crystal & space group & system & functional & remark & magnetic moment [μB per atom] & measured \\
\hline
Heusler Co2FeIn & Fm-3m & - & hybrid DFT (HSE06) & - & 1.69 & - \\
Sc$_{3}$VIr$_{4}$ & R$\bar{3}$m, No. 166 & - & TM & - & 0.25 & - \\
Mg$_{2}$VO$_{3}$ & Immm, No. 71 & +2% [010] uniaxial strain & DFT-PBEsol & - & 0.00 & - \\
ZrMo$_{3}$S$_{5}$Te$_{3}$ & P3m1, No. 156 & - & SCAN+rVV10 & - & 0.07 & - \\
EuRh$_{2}$ & Fd$\bar{3}$m, No. 227 & ε$_{biax}$ = -3.6% in the (001) plane & BEEF-vdW & - & 2.13 & - \\
Fe3PdNi12 & P4/mmm & +3% shear strain between [001] and [110] & DFT (r2SCAN) & - & 1.10 & - \\
CrRhNi$_{2}$ & F222, No. 22 & ε$_{biax}$ = +2.4% in the (001) plane & DFT (LDA) & - & 0.00 & - \\
Nb2Co7 & C2/m & +0.8% biaxial strain in the (100) plane & DFT (r2SCAN) & - & 0.99 & - \\
D022 CrNi$_{3}$ & - & - & DFT-PBEsol & - & 0.00 & - \\
UIrSi & Pnma, No. 62 & +1.5% equibiaxial strain in (001), other strain components zero & EV93 & - & 0.48 & - \\
TiVO$_{4}$ & I4$_{1}$md, No. 109 & +1% [100] uniaxial strain & AM05 & - & 0.17 & - \\
IrNi$_{3}$Co$_{6}$Al$_{2}$ & P3m1, No. 156 & - & AM05 & - & 0.82 & - \\
Fe5Ge & P-3m1 & - & DFT-PBEsol & - & 1.65 & - \\
WCo$_{4}$Al & F$\bar{4}$3m, No. 216 & - & HSE03 & doubtful: the cell isn't fully relaxed & 1.25 & - \\
tetrataenite (NiFe) & - & +2.25% [110] uniaxial strain & DFT-PBEsol & - & 1.59 & unstrained Fe0.5Ni0.5 (alloy, Fm-3m): saturation moment per atom = 1.69 μB (experimental value quoted from Swartzendruber et al.) \\
Co$_{2}$Ni & C2/m, No. 12 & - & DFT-PBEsol & - & 1.29 & - \\
LaMnSiN & P4/nmm & spins ferromagnetic & DFT (r2SCAN) & - & 0.52 & - \\
FeNi$_{9}$Cu$_{2}$ & P4/mmm, No. 123 & -1.2% [001] uniaxial strain & DFT-PBEsol & - & 0.61 & - \\
TiNiCo2 & P4/mmm & at 5 GPa & SCAN & doubtful & 0.46 & - \\
MnFe2PtNi2 & P4mm & +1% biaxial strain in the (001) plane & DFT (r2SCAN) & doubtful & 0.00 & - \\
Ru$_{2}$Co$_{5}$Ni$_{3}$ & P3m1, No. 156 & - & BEEF-vdW & - & 0.91 & - \\
Ni$_{2}$AuZn & P4/mmm, No. 123 & pressure: 7.5 GPa & LDA (VWN) & - & 0.00 & - \\
Sc4CoCu3 & P4/mmm & -2.4% biaxial strain in the (001) plane & DFT (LDA) & doubtful & 0.02 & - \\
CaCrRh2 & P4/mmm & at 6 GPa & hybrid DFT (HSE06) & - & 0.73 & - \\
Co$_{3}$Cu & P$\bar{6}$m2, No. 187 & ε$_{biax}$ = -0.8% in the (0001) plane & rSCAN & - & 1.30 & - \\
Fe$_{3}$NiSi$_{4}$ & R3, No. 146 & - & DFT (r2SCAN) & - & 0.27 & - \\
RuCo$_{2}$NiAl$_{4}$ & P4/mmm, No. 123 & ε$_{biax}$ = -2.4% in the (100) plane & DFT-PBEsol & - & 0.00 & - \\
VFeCoRh & Pmmm, No. 47 & - & DFT-PBEsol & - & 0.31 & - \\
Ca$_{2}$Co$_{3}$Ag & R$\bar{3}$m, No. 166 & - & r²SCAN+rVV10 & - & 0.64 & - \\
VMnFeGa & F$\bar{4}$3m, No. 216 & - & DFT-PBEsol & - & 0.23 & VMnFeGa (alloy, disordered L2_1-type Heusler, Fe/Mn mixed 50:50, Fm-3m): saturation moment per atom = 0.23 μB (5 K, isothermal magnetization) \\
Ba$_{2}$Fe$_{2}$O$_{7}$ & Fd$\bar{3}$m, No. 227 & - & DFT-PBEsol & - & 0.52 & - \\
Y3Co7Cu2 & R-3m & on the lattice of Y3Co7Pt2 & DFT (r2SCAN) & - & 0.74 & - \\